First-principles data

| compound | space group | case | theory | remark | theoretical bandgap energy [eV] | measured |
|---|---|---|---|---|---|---|
| trigonal Mg2SnTe3 | P-3m1 | - | hybrid DFT (HSE06) | doubtful: the gap is so narrow that the bands may be crossed or inverted | 0.1 | - |
| hexagonal Hf2MoSe4Te2 | P-6m2 | - | hybrid DFT (HSE06) | - | 0.0 | - |
| chalcopyrite AgGaS2 | - | - | AM05 | - | 1.0 | band gap = 2.6 eV |
| VS2H | R3m | +1% uniaxial strain along [1-100] | HSE06+D3 | - | 1.7 | - |
| orthorhombic HfPd | Pmma | - | OFR2 | - | 0.0 | - |
| Al2LaSi2 | P4/mmm | - | AM05 | - | 0.0 | - |
| monoclinic WCl3Br | C2/m | - | PBE0 | - | 1.8 | - |
| petzite Ag3AuTe2 | - | - | hybrid DFT (HSE06) | - | 0.6 | band gap = 0.58 eV (cubic petzite, powder, 300 K, UV-Vis-NIR diffuse reflectance) |
| FeAu12In3 | P4/mmm | - | DFT-PBEsol | - | 0.0 | - |
| rhombohedral Cr5Al2CN2 | R-3m | lattice fixed to that of Ti5Al2CN2 | hybrid DFT (HSE06) | - | 0.0 | - |
| HgSbAs | C2/m | - | rev-vdW-DF2 | - | 0.0 | - |
| NiVSb2 | P63/mmc | - | BEEF-vdW | - | 0.0 | - |
| monoclinic Sr2Ta3O8 | C2/m | - | DFT-PBEsol | doubtful: a missing or small moment may come from starting with too little spin, or none | 0.0 | - |
| CaH2 | Fm-3m | +1% biaxial strain in the (001) plane, other dimensions held | r²SCAN0 | - | 2.0 | - |
| hexagonal Hf3IrPdIn3 | P-6 | under biaxial strain of +2% in the (11-20) plane | BEEF-vdW | - | 0.0 | - |
| cubic MnCo2Ge | Fm-3m | under biaxial strain of -3% in the (001) plane | PBEsol+SOC | - | 0.0 | unstrained MnCo2Ge (L21 Heusler, Fm-3m): band gap = 0 eV (metallic, no gap) |
| chalcopyrite AgAlSe2 | - | +1% uniaxial deformation along [001] | MS0 | - | 1.7 | unstrained AgAlSe2 (I-42d): band gap = 2.55 eV |
| Ti4Ni2Si3Ge | Amm2 | on the lattice of Ti4Pd2Si3Ge | hybrid DFT (HSE06) | - | 0.0 | - |
| triclinic Co2Cu2NiAl5 | P-1 | - | HSEsol | - | 0.0 | - |
| tetragonal Ti3Mo4 | I4/mmm | - | DFT (r2SCAN) | - | 0.0 | - |
| Pt2In3 | P-3m1 | -3% uniaxial strain along [0001] | vdW-DF3-opt2 | - | 0.0 | - |
| monoclinic Li2CuSbS4 | Pc | under biaxial strain of +1% in the (001) plane | hybrid DFT (HSE06) | - | 2.1 | - |
| tetragonal Ti2Fe2Ir2SnAl | P-4m2 | - | hybrid DFT (HSE06) | - | 0.0 | - |
| hexagonal LiTaTe2 | P6_3/mmc | - | HSE06@PBE | - | 0.8 | - |
| orthorhombic MnO2 | Pnnm | under biaxial strain of +1.5% in the (001) plane | DFT (LDA) | - | 0.0 | unstrained MnO2 (β, P42/mnm): band gap = 0.26 eV |
| trigonal In2AlPAs2 | P3m1 | at p = 1.5 GPa | HSE12s | - | 1.4 | - |
| UAsTe | P4/nmm | +1.5% biaxial strain in the (001) plane | hybrid DFT (HSE06) | - | 0.0 | unstrained UAsTe (UGeTe type, I4/mmm): band gap = 0 eV (metallic, no gap) |
| triclinic MgLiCuSiSTe3 | P1 | - | hybrid DFT (HSE06) | - | 2.1 | - |
| corundum-type Mg4Ta2O9 | P-3c1 | under biaxial strain of +1.5% in the (0001) plane | hybrid DFT (HSE06) | - | 5.8 | - |
| monoclinic C26H16Se2 | P2/c | - | HSE06+D3(BJ) | - | 3.1 | - |
| hexagonal Zr2SbP | P6_3/mmc | - | DFT-PBEsol | - | 0.0 | - |
| tetragonal CdInGaGeN4 | I-4 | -3% strain along the [100] axis, no transverse cell relaxation | hybrid DFT (HSE06) | - | 2.0 | - |